DFT results

formula  space group  measured  theory  remark  E_form [eV per atom]
Ta2GaAlCa2O10  C2  -  r2SCAN  -  -3.13
BiAg3Se4  I-42m  -  r2SCAN+SOC  -  -0.08
NbHfSi2CGe3  Cm  -  PBEsol  -  0.05
FeB-type titanium monosilicide  Pnma  formation enthalpy -145 kJ/mol (direct reaction calorimetry)  MACE-MPA-0 (machine-learned potential)  -  -0.77
SrTlB2O6  R-3  -  PBEsol  -  -2.01
Zn2Rh4TiGe  P4/mmm  -  PBEsol  -  -0.68
In2TlCsCl4  P2/m  -  AM05  -  -1.23
Nb6TiPt  Pm-3  -  SG4  -  -0.22
TaHf2C3  I4/mmm  -  r2SCAN+SOC  -  -1.03
Zn2CdTe3  C2221  -  PBEsol+D3(BJ)  doubtful: it includes the strain energy of another functional's geometry  -0.28
MoTi2Si2  C2/m  -  PBEsol  -  -0.41
PtPdMg2Sr2Si4  C222  -  TM  -  -0.61
AlIn3P2Sb2  P3m1  -  LDA  doubtful: it includes the strain energy of another functional's geometry  -0.15
In2Pt3S2  R-3m  -  vdW-DF3-opt1  doubtful: it includes the strain energy of another functional's geometry  -0.45
CuPSe  Pnma  -  PBEsol+D3(BJ)  doubtful: it includes the strain energy of another functional's geometry  -0.06
Pt5YTe  P4/mmm  -  PET-OMat-S (machine-learned potential)  -  -0.63
Pd4Si  Cmmm  -  PET-MAD-S 1.6 (machine-learned potential)  -  -0.46
Sc2MgCAs  P4/mmm  -  SevenNet-0 (machine-learned potential)  -  -0.71
YCu4Ag  F-43m  -  r2SCAN  -  -0.23
InGa4NAs4  R3m  -  PET-MAD-S 1.6 (machine-learned potential)  -  -0.34
PtPdBa2H8  C2/m  -  MACE-MPA-0 (machine-learned potential)  -  -0.54
Cd7S4TeSe2  Cm  -  r2SCAN+SOC  doubtful: it includes the strain energy of another functional's geometry  -0.75
TaRu5  P-62m  -  r2SCAN  -  -0.10
Hg2CdMgSe4  Cm  -  PBEsol+D3  doubtful: it includes the strain energy of another functional's geometry  -0.51
AlHg2CuS4  I-4  -  rev-vdW-DF2  -  -0.61
MgCdSe2  Pmc21  -  r2SCAN  -  -1.11
AlGa7N5As3  P3m1  -  SevenNet-0 (machine-learned potential)  -  -0.17
WSTe  C2/m  -  rVV10  -  -0.20
Ru3Ti2Zr  P4/mmm  -  HSE06  -  -0.93
VTiGe  P4/nmm  -  r2SCAN+rVV10  -  -0.64
Ru3GeSi2  P4/mmm  -  r2SCAN  -  -0.50
RhScSe  F-43m  -  optB88-vdW  -  -1.07